Simulation summary

BaPtIn3 in #129 / r2SCAN / mean atomic volume: 27.0 A^3/atom
TiMnFeCo in F-43m / r2SCAN (remark: doubtful) / mean atomic volume: 12.5 A^3/atom
MnCo2Ga3 in P4/mmm / PBEsol / mean atomic volume: 11.9 A^3/atom
Co2Cu2In2BiSb in Pm / HSE06 / mean atomic volume: 17.1 A^3/atom
TaC (tantalum carbide) in #189 / r2SCAN / mean atomic volume: 12.2 A^3/atom [lab value: TaC (Fm-3m): volume 11.04 Å³/atom (diffraction)]
Ba2CPNBr2 in #8 / r2SCAN50 / mean atomic volume: 30.4 A^3/atom
Sc3SiTe2 in #12 / PBEsol / mean atomic volume: 22.9 A^3/atom
CsTaCl6 in C2/m / HSE06 / mean atomic volume: 36.0 A^3/atom